| crystal | symmetry | case | functional | cell volume per atom [A^3/atom] | experiment |
|---|---|---|---|---|---|
| Mg2Ti3CoBi3 | P63/mcm | - | r2SCAN+rVV10 | 20.3 | - |
| Y2S3 | Ia-3 | no spin | r2SCAN+rVV10 | 25.4 | Y2S3 (P21/m): volume 23.57 Å³/atom (293 K, diffraction) |
| BiRhSc2 | Fm-3m | - | r2SCAN | 20.4 | - |
| Ra2Ba3Ge3 | I4cm | - | r2SCAN | 39.6 | - |
| MoNbIn2S4 | Pmm2 | - | vdW-DF3-opt2 | 20.5 | - |
| CaMnCdP2 | P3m1 | - | r2SCAN | 21.2 | - |
| LiBrClO2 | C2/m | - | r2SCAN+D4 | 19.6 | - |
| GaZn3YBaO7 | P63mc | - | r2SCAN+rVV10 | 13.6 | - |
| LaSrLiH6 | F-43m | - | r2SCAN | 10.9 | - |
| PbLi2O3 | C2/c | - | r2SCAN | 10.7 | - |
| VK3Se4 | I-43m | - | r2SCAN | 31.3 | - |
| PbGeS2 | Pmc21 | - | r2SCAN+rVV10 | 23.1 | - |
| Cu2MgLa | P63/mmc | - | r2SCAN | 20.9 | - |
| L12 YPt3 | Pm-3m | - | r2SCAN | 17.2 | volume 16.84 Å³/atom (diffraction) |
| TaNbO3Cl4 | P1 | - | r2SCAN+D4 | 22.1 | - |
| ZrLiTe2 | P63/mmc | - | r2SCAN | 25.2 | - |